Computed values

We ran OFR2 on MgCdSc3Ag [#139] and found that its density of states within about 0.4 eV of the Fermi level is 0.916 states/eV per atom and its energy of mixing from Mg2Sc3Ag and Cd2Sc3Ag in the P4/mmm structure is -4.920 meV/atom.
We ran DFT-r2SCAN on Zn replacing Co (Zn_Co) in Co2AlSi2 [#164] (1/12 substitution) and found that its substitution energy is 1.80 eV.
We ran DFT-PBEsol on Zn substituting for Cu (site 2 of 2) in BaSrCu [P1] (1 in 12) (remark: doubtful) and found that its net spin moment of the cell is 0.925 μB.
When neutral interstitial N (N_i) in La3Ni2N3P2 [#139] (50-atom supercell) is calculated with DFT-r2SCAN, the largest shift of a host atom is 0.648 Å.
We ran DFT-HSE06 on LiBiZr2O6 [#146] (remark: doubtful: it includes the strain energy of another functional's geometry) and found that its formation energy is -2.67 eV per atom.
We ran WC on La4YAu5 (101) [#123] (thickness t = 14.4 Å) and found that its computed band gap is 0.00 eV.
When LaRuIn [#189] is calculated with DFT-r2SCAN, the volume is 22.9 Å³ per atom.
When Si substituting for C (site 1 of 2) in Hf4C3O [Cmmm] (1 in 12) is calculated with DFT-r2SCAN (remark: doubtful), the substitution energy is 4.44 eV.
When Mg3RuRh2Sn3 (10-10) [#189] (thickness t = 19.5 Å) is calculated with HISS, the computed band gap is 0.00 eV.
We ran DFT-r2SCAN on ZnGeN2 [I-42d] and found that its volume is 11.4 Å³ per atom. When ZnGeN2 (Pna21) is measured, the volume is 11.40 Å³/atom (diffraction).
We ran DFT-r2SCAN on Zr2Ti3N5 (010) [#71] (thickness t = 6.6 Å) (remark: doubtful) and found that its density of states within about 0.2 eV of the Fermi level is 0.458 states/eV per atom.
When a neutral Ag-on-Mg antisite defect (Ag_Mg) in MgAu5Ag2 [#12] (32-atom simulation cell, with respect to the elemental phases) is calculated with DFT-r2SCAN, the formation energy is 1.38 eV.
We ran v2-sregTM on Ti6Ni2N (100) [#12] (thickness t = 20.1 Å) and found that its density of states within about 0.2 eV of the Fermi level is 1.038 states/eV per atom.
When Sr2CuP2O8 (001) [#12] (thickness t = 18.8 Å) is calculated with HISS (remark: not the ground state), the computed band gap is 4.70 eV.
We ran HSEsol on BaSr2Sc2O6 (101) [#139] (thickness t = 4.0 Å) and found that its ionization energy is 5.43 eV.
We ran DFT-PBEsol on Cs replacing K (Cs_K) in KBS2 (potassium metathioborate) [#167] (1/6 substitution) and found that its substitution energy is -0.03 eV.
When LiCaGaF6 (11-20) [#149] (thickness t = 10.2 Å) is calculated with r2SCAN+D3(BJ)-ATM+SOC, the ionization energy is 8.83 eV.
We ran PET-OMat-S (machine-learned potential) on NbCo2 [#194] and found that its volume is 12.7 Å³ per atom. When NbCo2 (Fd-3m) is measured, the volume is 12.95 Å³/atom (diffraction).
We ran DFT-HSE06 on Fe2O3 [R-3c] and found that its density of states within about 0.4 eV of the Fermi level is 0.000 states/eV per atom and its largest spin moment on one atom is 0.954 μB. As measured, Fe2O3 (α, corundum, R-3c) has an ordered moment of 5 μB (for Fe, approximate, neutron diffraction).
We ran PET-OMAD-S (machine-learned potential) on ScAuAl [P-62c] and found that its formation energy is -0.79 eV per atom.
When Ti3Cr2Si3 [P63/mcm] is calculated with DFT-PBEsol (remark: doubtful: the average over energy may be far from the value at the Fermi level itself, and can even change the other way), the density of states within about 0.4 eV of the Fermi level is 0.780 states/eV per atom.
We ran SevenNet-0 (machine-learned potential) on SrCaCoMoO6 [I-4] and found that its volume is 12.4 Å³ per atom.
When a sheet of Pt3TaTeSe7 [#6] (2 monolayers) is calculated with HSE06+D3(BJ) (remark: doubtful), the work function is 4.66 eV.
When the (100) surface of SrAgZn2In [Imm2] (6.5 Å film) is calculated with HISS, the work function is 3.44 eV.